CuAl2-type Fe$_2$B, Fe-site Ga (GaFe), 1/16 substitution by DFT (r2SCAN) => unit cell dimension a 5.114 Å, lattice parameter c 4.228 Å, doped-site bond distance d$_{avg}$, averaged over the 15 nearest neighbours 2.540 Å, ΔV$_{atom}$/V$_{atom}$ 0.763 %
TlGeSbBr6 (space group P312), (11-20) surface, 14.3 Å film by DFT (r2SCAN) => specific surface energy 0.09 J/m^2
LaAuAs (space group P63/mmc), (11-20) surface, 8.8 Å film by N12 (remark: doubtful: it includes the strain energy of another functional's geometry) => specific surface energy 0.80 J/m^2
ZnHg$_2$BiI$_3$ (space group Pm) by DFT (r2SCAN) (remark: doubtful: the cell and its end members may not have kept one structure) => energy relative to the composition-weighted average of Hg$_3$BiI$_3$ and Zn$_3$BiI$_3$ in their Pm forms 17.41 meV/atom
Ta$_4$Ru$_2$NiPdSn$_4$ (space group I$\bar{4}$) by HSE12s => bulk elastic modulus 180 GPa
CuAu-ordered CuInS2 (space group P-4m2), Ti substituting for In, 1 in 8 by DFT (r2SCAN) => substitution energy E$_{sub}$ -1.38 eV
Ti$_4$C$_3$Bi (11$\bar{2}$0) (space group R$\bar{3}$m), thickness t = 7.9 Å by hybrid DFT (HSE06) (remark: doubtful: it includes the strain energy of another functional's geometry) => specific surface energy 2.34 J/m^2
LaScP (space group I4/mmm), Lu substituting for Sc, 1 in 10 by HSE03 => N(E) within ~0.4 eV of E$_F$ 0.939 states/eV per atom
MnAu2Al (space group P4/mmm), neutral Au vacancy, 32-atom cell by DFT-PBEsol (remark: not the ground state) => N(E) within ~0.4 eV of E$_F$ 0.566 states/eV per atom, spin polarization ratio near the Fermi energy -38.75 %, net spin magnetization integrated over the cell 29.84 μB, highest spin magnetic moment among all atomic sites 3.740 μB
Sn$_2$NiF$_6$ (space group P$\bar{3}$), ultrathin sheet, 2L by DFT (r2SCAN) => ionization potential 6.90 eV
SrAg$_6$In$_4$ (space group P3), In-site Ge (GeIn) (11-fold site), 1/12 substitution by hybrid DFT (HSE06) => substitution energy E$_{sub}$ 0.48 eV
Ba$_2$GaSn$_6$ (space group Fm$\bar{3}$m), Ga-site Si (SiGa), 1/4 substitution by vdW-DF-cx (remark: doubtful: it includes the strain energy of another functional's geometry) => substitution energy E$_{sub}$ 0.71 eV
SiP (space group R3m), ultrathin sheet, 2L by PBEsol+D3(BJ) => ionization potential 5.14 eV
CsPbI3 (space group Cmcm) by DFT-PBEsol => mean atomic volume 44.3 Å³ per atom; vs measured: CsPbI3 (Pnma): volume 44.51 Å³/atom (295 K, diffraction)
trilayer nickelate La$_4$Ni$_3$O$_8$, Ni-site Zn (ZnNi) (site 1 of 2), 1/6 substitution by vdW-DF-C09 (remark: doubtful: it includes the strain energy of another functional's geometry) => substitution energy E$_{sub}$ -0.48 eV
B2 VRu (space group Pm-3m) by PBEsol+DMFT => maximum dynamically screened moment of a d shell in the paramagnetic state 0.427 μB, maximum instantaneous local moment of a d shell 1.878 μB, mass enhancement m*/m 1.364
Ca$_5$Zn$_4$Ge, thin (110)-oriented layer, thickness t ≈ 10 Å (ordered-cell indices), Mg substitution at the outermost Ca sites by DFT (r2SCAN) => N(E) within ~0.2 eV of E$_F$ 0.497 states/eV per atom
ScTiO (space group P4/nmm) by DFT (r2SCAN) => mean atomic volume 13.3 Å³ per atom
Zr$_3$Ir$_2$NiZnAl$_2$ (space group Cm), Zr-site Ta (TaZr) (site 1 of 2), 1/9 substitution by DFT (r2SCAN) => substitution energy E$_{sub}$ 0.88 eV
Mg$_2$AgInS$_4$ (space group Cm) by DFT-PBEsol => conduction-band effective mass 0.17 m_e
HfTa$_4$Nb$_2$C$_7$ (space group C2/m), neutral Ta antisite on the Nb site (TaNb), 28-atom supercell by hybrid DFT (HSE06) => N(E) within ~0.4 eV of E$_F$ 0.251 states/eV per atom
Ba3W2O9 (space group R-3c), Hf substituting for Ba, 1 in 6 by DFT (LDA) (remark: doubtful: it includes the strain energy of another functional's geometry) => substitution energy E$_{sub}$ 3.22 eV
Rh$_4$As$_4$TeSe$_3$ (space group R3) by DFT-PBEsol (remark: doubtful) => total (electronic + ionic) dielectric constant 28.1
orthorhombic SrCuO$_2$, Sr-site Y (YSr), 1/8 substitution by DFT-PBEsol => substitution energy E$_{sub}$ -1.50 eV
Fr$_2$Se (space group Fm$\bar{3}$m) by hybrid DFT (HSE06) => unit cell dimension a 8.599 Å, crystal density 5.485 g/cm³, average nearest-neighbour interatomic distance 3.723 Å, shortest nearest-neighbor distance 3.723 Å
Sr2MnPt3Si4 (space group C222), Cu substituting for Pt (4-fold site), 1 in 9 by r²SCAN+rVV10 => substitution energy E$_{sub}$ 1.62 eV
PdNi$_2$Sn$_4$ (1 1 0) (space group C2/m), thickness t = 11.6 Å by DFT (r2SCAN) => N(E) within ~0.2 eV of E$_F$ 0.546 states/eV per atom
In8PAs6Sb (space group Fmm2), Al substituting for In (next to 2 As, 1 P and 1 Sb), 1 in 16 by r²SCAN+SOC (remark: doubtful: it includes the strain energy of another functional's geometry) => substitution energy E$_{sub}$ -0.38 eV
SrTiF$_6$ (11$\bar{2}$0) (space group R$\bar{3}$m), thickness t = 7.2 Å by DFT-PBEsol => ionization potential 9.46 eV
ZnAl$_2$SeTe$_3$ (space group P1) by vdW-DF2 => mean atomic volume 32.7 Å³ per atom
Pt$_2$Cu, thin (0001)-oriented layer, approx. thickness 13 Å, Ni instead of the outermost Pt by hybrid DFT (HSE06) => work function φ 5.04 eV
PuAs (1 1 0) (space group Fm$\bar{3}$m), thickness t = 12.2 Å by r²SCAN+SOC (remark: doubtful: it includes the strain energy of another functional's geometry) => specific surface energy 1.34 J/m^2